{"compound": "Rb2Ga2SiGe", "space_group": "P-6m2", "method": "SCAN", "remark": "doubtful: the gap is so narrow that the bands may be inverted", "electron band mass [mₑ]": 0.25}
{"compound": "SrBi2ZrO6", "space_group": "R3", "system": "at 6 gigapascals", "method": "r²SCAN", "lowest Γ-point phonon frequency excluding acoustic modes (imaginary reported as negative) [cm^-1]": 89.77, "mean electronic dielectric constant ε∞": 5.346, "static refractive index n(0) averaged over directions": 2.312, "double refraction (ne − no)": -0.096}
{"compound": "Cs2CdZrO4", "space_group": "I-4", "method": "LDA", "remark": "doubtful", "harmonic average of the effective mass of holes over crystal directions [mₑ]": 2.771}
{"compound": "Rb2SrIn", "space_group": "P4/mmm", "method": "PBEsol+D3(BJ)+SOC", "remark": "doubtful", "near-Fermi-level density of states (DOS, window half-width ≈ 0.2 eV) [states/eV per atom]": 1.250, "⟨vF⟩ [10⁵ m/s]": 2.386}
{"compound": "Sr4ZnCdP2As2", "space_group": "Pm", "method": "HSE06", "computed direct gap Eg,dir [eV]": 0.988}
{"compound": "CaLaS2", "space_group": "R-3m", "method": "r²SCAN", "ρab (phonon-limited, 300 K) [μΩ-cm]": 32.63, "300 K lattice-scattering resistivity along c [μΩ-cm]": 44.26, "dimensionless electron–phonon coupling λel-ph": 0.412, "mean free path le of conduction electrons at room temperature [nm]": 5.587}
{"compound": "NbV5In2", "space_group": "I4/mmm", "method": "HISS", "near-Fermi-level density of states (DOS, window half-width ≈ 0.4 eV) [states/eV per atom]": 0.500, "highest zone-center phonon frequency of the computed cell [cm^-1]": 304.3, "formation energy referenced to the P4/mmm phases of Nb3In and V3In [meV atom⁻¹]": 65.76}
{"compound": "wurtzite ZnTe", "space_group": "P63mc", "system": "+1.2% biaxial strain in the (0001) plane", "method": "PBEsol", "atomic volume [Å3/atom]": 28, "expt.": "unstrained ZnTe (P63mc): volume = 27.59 Å³/atom (diffraction)"}
{"compound": "Cs2La2SSe3", "space_group": "P3m1", "system": "-0.75% biaxial strain in the (0001) plane", "method": "PBEsol", "atomic volume [Å3/atom]": 34}
{"compound": "MgSc2GeO6", "space_group": "R3", "method": "r²SCAN", "electron band mass [mₑ]": 0.97}
{"compound": "Hf2AlO", "space_group": "P63/mmc", "method": "MACE-MPA-0 (machine-learned potential)", "lowest Γ-point phonon frequency excluding acoustic modes (imaginary reported as negative) [cm^-1]": 55.63}
{"compound": "CuGaW2O6", "space_group": "R3", "system": "+0.8% (0001) biaxial strain", "method": "rev-vdW-DF2", "computed energy gap [eV]": 0.0}
{"compound": "Cs2PoBrCl5", "space_group": "I4mm", "system": "+3% biaxial strain in (100), no Poisson relaxation", "method": "HSE06", "computed energy gap [eV]": 4.0}
{"compound": "Ag4Sn2S2TeSe3", "space_group": "P1", "method": "r²SCAN", "crystallographic density Dx [g cm⁻³]": 5.530, "nearest-neighbor distance averaged over all atoms [Å]": 2.541, "a-axis length [Å]": 6.914, "lattice parameter b [Å]": 7.400, "lattice parameter c [Å]": 7.404, "Se–neighbour distance averaged over the 4 closest atoms [Å]": 2.629}
{"compound": "Rb5KSOTe", "space_group": "P4mm", "method": "mBEEF", "remark": "doubtful", "harmonic average of the effective mass of holes over crystal directions [mₑ]": 2.539}
{"compound": "YFe2SiP", "space_group": "I4mm", "method": "HSE06", "near-Fermi-level density of states (DOS, window half-width ≈ 0.2 eV) [states/eV per atom]": 0.304}